DFT results

Formula; Symmetry; Case; Functional; Computed smallest valence-to-conduction band gap at the same k-point [eV]; expt.
wurtzite boron monophosphide; -; -; LDA; 2.728; BP (F-43m): smallest direct gap 4.25 eV (film, photo- and electroreflectance)
hafnium dioxide (HfO2); P42/nmc; -; PBEsol; 4.653; HfO2 (monoclinic, P21/c): smallest direct gap 5.61 eV (powder, 300 K, diffuse reflectance)
Ti2Si3C5; P3m1; at 20 GPa; PBE; 1.117; -
Al2PAs; R3m; -3% uniaxial strain along [0001]; HSE06@PBE; 2.705; -
MgZnO2 (magnesium zinc oxide); P3m1; -; HSE06@PBE; 3.583; MgZnO2 (alloy, P63mc): band gap 4.5 eV (film)
B2PN; P-4m2; -2.4% biaxial strain in the (001) plane; HSE06; 1.392; -
SrSnS3 (strontium tin sulfide); Pnma; +4.5% uniaxial strain along [100], other dimensions held; PBE; 1.077; -
Ga4P3As; Amm2; at 6 GPa; r²SCAN; 1.657; -
InGaSe2 (indium gallium selenide); -; 2D sheet, +0.8% uniaxial strain in its plane, at right angles to a shortest lattice vector; HSE06+D3(BJ); 2.249; -
As4S3Se3; Cm; -; PBE+D3; 0.869; -
InB2AlN4; P-4m2; -; r²SCAN; 2.222; -
LiLa4AuO8; Cmmm; -; HSE06@PBE; 3.435; -